Compound  Symmetry  System  Method  Remark  Result  expt.
Ag3SBr3Cl  No. 5  -  r²SCAN+rVV10  -  field gradient Vzz at Cl 33.63 10²¹ V/m²; asymmetry η of the gradient at Cl 0.14; quadrupole resonance frequency of ³⁵Cl 33.33 MHz; quadrupole coupling of ³⁵Cl 66.44 MHz  -
LaYbIn4  P-6m2  -  DFT (PBE)  -  formation energy -0.47 eV per atom  -
RbBi3O4Cl2  No. 123  -  r2SCAN meta-GGA  -  electronic permittivity 4.60  -
potassium aluminum tetrafluoride (KAlF4)  No. 127  -  r2SCAN meta-GGA  -  electronic permittivity 1.94; lowest optical vibration at Γ -39 cm⁻¹; highest vibration at Γ, with the longitudinal shift 769 cm⁻¹  -
elpasolite Rb2NaInF6  -  -  r²SCAN+rVV10  -  formation energy -3.06 eV per atom  -
K4HgAs2  No. 166  -  r²SCAN+rVV10 with independent particles and r²SCAN+rVV10's gap, at long wavelengths  -  long-wave birefringence by independent particles 0.830; long-wave refractive index by independent particles 2.45  -
KPH2  No. 11  -  r²SCAN+rVV10  -  change of the mean refractive index with pressure 34.45 10⁻³ per GPa; largest acousto-optic figure of merit for longitudinal sound 29.53 10⁻¹⁵ s³/kg; largest Brillouin figure n⁷p²/ρv 728.3 10⁻⁹ m² s/kg  -
KSnSb  No. 166  -  r²SCAN+rVV10  -  density 4.29 g/cm³; energy above competing phases -47 meV/atom; cohesive energy 2.83 eV/atom  -
Hf2ZnB2  No. 187  -  r2SCAN meta-GGA  -  density 10.70 g/cm³; energy above competing phases 110 meV/atom; cohesive energy 5.95 eV/atom; states at Fermi level 0.49 per eV per atom  -
KMoON  P63mc  -  r²SCAN+rVV10  -  volume 12.0 Å³ per atom  -
NiMnO2  No. 227  -  r²SCAN+U  -  magnetic moment 0.00 μB per atom  -
potassium metavanadate (KVO3)  No. 99  -  r²SCAN+rVV10  without LO-TO splitting  highest zone-center phonon 937 cm⁻¹  -
ZnSnS2  Pbcn  -  r2SCAN meta-GGA  -  theoretical band gap 2.26 eV  -
tripotassium vanadate (K3VO4)  No. 198  -  r2SCAN meta-GGA  -  volume 17.7 Å³ per atom  K3VO4 (I-42m): volume = 17.82 Å³/atom (diffraction)
niobium dioxide bromide (NbO2Br)  No. 11  -  r²SCAN+rVV10  -  volume 17.3 Å³ per atom  -
tetragonal Nb5Ge3  -  -  r2SCAN meta-GGA  -  spin polarisation of the current, negative for the minority spin 0.0 %; lowest plasma frequency of any direction 2.75 eV; highest plasma frequency of any direction 2.79 eV; resistivity times mean free path 22.8 10⁻¹⁶ Ω m²; resistivity times mean free path, along the best axis 21.3 10⁻¹⁶ Ω m²; resistivity times mean free path, along the worst axis 26.3 10⁻¹⁶ Ω m²  -
MgRhSb  No. 216  -  r²SCAN, from the optical spectrum  -  plasma energy of the free electrons 6.67 eV  -
Zr2N  No. 136  -  phonons alone in PBEsol, at 300 K  -  mean free path of electrons at 300 K 7.2 nm  -
ZnNi(CN)4  Cccm  no spin  r2SCAN meta-GGA  -  density 2.18 g/cm³; cohesive energy 5.39 eV/atom  -
Cs2ZrS2Cl2  I4/mmm  -  r2SCAN meta-GGA  -  magnetic moment 0.00 μB per atom  -
LiHg2AsI2  No. 122  -  r²SCAN+rVV10  -  density-of-states mass of the electrons 0.16 mₑ; electron mass in the lightest direction 0.16 mₑ; electron mass in the heaviest direction 0.17 mₑ; electrons' distance to the next band at their edge 2.87 eV; density-of-states mass of the holes 2.61 mₑ; hole mass in the lightest direction 1.20 mₑ  -
Lu4AgC2I  No. 187  -  r²SCAN+rVV10  -  magnetic moment 0.12 μB per atom  -
LiAl3  No. 194  -  linear response in r²SCAN  -  electron-phonon coupling λ in r2SCAN 0.47  -
Hf2SeS  P-6m2  -  r²SCAN, from the Fermi surface  -  mean plasma frequency 1.02 eV  -
aluminum tribromide (AlBr3)  No. 12  -  r2SCAN meta-GGA  -  theoretical band gap 4.35 eV  -
Rh2CoIn  No. 225  -  r2SCAN meta-GGA  -  theoretical band gap 0.00 eV  -
TiNbSbO6  No. 14  -  r²SCAN with independent particles and HSE06's gap, at long wavelengths  -  long-wave birefringence by independent particles 0.173; long-wave refractive index by independent particles 2.48  -
Y(CO3)(OH)  Amm2  -  r2SCAN meta-GGA  -  formation energy -2.28 eV per atom  -
La6YTh  No. 225  -  linear response in r²SCAN  -  electron-phonon coupling λ in r2SCAN 2.39  -
Fe2AlSi  No. 225  -  r2SCAN meta-GGA  -  share of sunlight that a flat surface absorbs 49 %; plasmonic quality −ε1/ε2 at 633 nm 0.00; reflectance at 633 nm 46 %; contrast of the reflectance between polarisations at 633 nm 0 points; ratio of the second-greatest to the greatest of the three principal plasma energies 1  -
YTiNbO6  No. 14  -  r2SCAN meta-GGA  without LO-TO splitting  highest zone-center phonon 864 cm⁻¹  -
Ru2AuAl3  No. 123  -  r²SCAN, from the optical spectrum  -  plasma energy of the free electrons 5.29 eV  -